When a nanosheet of antimony telluride (+1.5% biaxial strain in its plane) is calculated with LDA, the lowest ω$_{opt}$(Γ) (< 0 if imaginary) is 48.75 cm-1.
When iron platinum in Imm2 is calculated with PBEsol, the average volume per atom is 13.4 A^3/atom. In experiments on FePt (P4/mmm), the volume is 13.70 Å³/atom (diffraction).
When dicobalt arsenide in P4/nmm is calculated with r2SCAN, the magnetic moment is 0.42 μB/atom.
We ran revPBE on Ni in Fm-3m and found that its DOS near E$_F$ (about ±0.2 eV) is 1.731 states/eV per atom, its average electron speed at the Fermi level is 2.717 10⁵ m/s, its spin polarization near E$_F$ is -79.78 %, its polycrystalline shear modulus in the Voigt-Reuss-Hill approximation is 88.59 GPa, its Hill Young's modulus E$_H$ is 228.7 GPa and its C$_{11}$ is 256.2 GPa. Experimentally, it has a shear modulus of 76 GPa (typical value), a Young's modulus of 207 GPa (fcc, average) and a C11 of 250 GPa (298 K).
We ran PBEsol on ordered CuIn$_{0.75}$Ga$_{0.25}$O$_2$ in P2/m (+2% uniaxial strain along [100]) and found that its strain energy per atom is 2.106 meV/atom and its applied uniaxial stress (σ > 0 for tension) is 2.792 GPa.
We ran PBEsol on HfGeSiN$_4$ in Cm (+2.4% biaxial strain in the (001) plane) and found that its calculated minimum direct band gap is 1.278 eV.
When L10 PtCo in P4/mmm is calculated with AM05, the average volume per atom is 12.8 A^3/atom. In experiments on it, the volume is 13.34 Å³/atom (diffraction).
We ran PBE on ordered Ga$_{0.5}$Al$_{0.5}$Sb in P-4m2 (at 4 GPa) and found that its volume change is -6.912 %.